## Ag2Li3F5 (I4/mmm, no. 139), at 3 GPa
DFT (LDA) results
remark: doubtful
mean density of states in a window of roughly ±0.2 eV centred on E_F: 0.218 states/eV per atom

## SrLaAlO4 (I4mm, no. 107)
PET-OMat-S (machine-learned potential) results
average volume per atom: 12.9 Å^3/atom

## Li2Cr6AgO12 (P-3, no. 147)
DFT (r2SCAN) results
highest spin magnetic moment among all atomic sites: 2.610 μ_B

## Fe4PtNi5 (P2/m, no. 10), biaxially strained by -3% in the (100) plane
DFT-PBEsol results
mean density of states in a window of roughly ±0.2 eV centred on E_F: 0.837 states/eV per atom
near-E_F spin polarization: -45.85 %
highest spin magnetic moment among all atomic sites: 2.651 μ_B
energy relative to the unstrained structure: 31.75 meV atom⁻¹
mean in-plane stress (negative in compression): -15.15 GPa

## PbIn2ZrO6 (R32, no. 155)
DFT-PBE results
theoretical band gap: 1.76 eV

## TaNbO5 (Pm, no. 6), biaxially strained by +1.2% in the (010) plane
SevenNet-0+D3(BJ) (machine-learned potential) results
energy relative to the unstrained structure: 5.570 meV atom⁻¹
mean in-plane stress (negative in compression): 4.755 GPa

## Y3GeN3O2 (Fmm2)
HSE06@PBE results
theoretical band gap: 3.57 eV

## TaNb2WB4 (R3m, no. 160)
PET-OMAD-S (machine-learned potential) results
remark: without LO-TO splitting
highest phonon wavenumber at q = 0 (without LO–TO splitting): 680 cm⁻¹

## TaVP2 (C2, no. 5), biaxially strained by -0.5% in the (001) plane
DFT-PBEsol results
energy relative to the unstrained structure: 1.106 meV atom⁻¹
mean in-plane stress (negative in compression): -2.377 GPa

## α-BeCl2
r²SCAN+D3(BJ) results
average volume per atom: 21.6 Å^3/atom
measured: volume = 22.58 Å³/atom (diffraction)

## Sn3N2P2 (P21/m)
DFT-PBEsol results
lowest zone-center optical phonon frequency (negative if imaginary): 33.89 cm⁻¹

## CuRh2O4 (Fd-3m, no. 227), +1.5% axial strain along [110] at fixed cross-section
DFT-PBEsol results
net magnetization: 0.11 μB per atom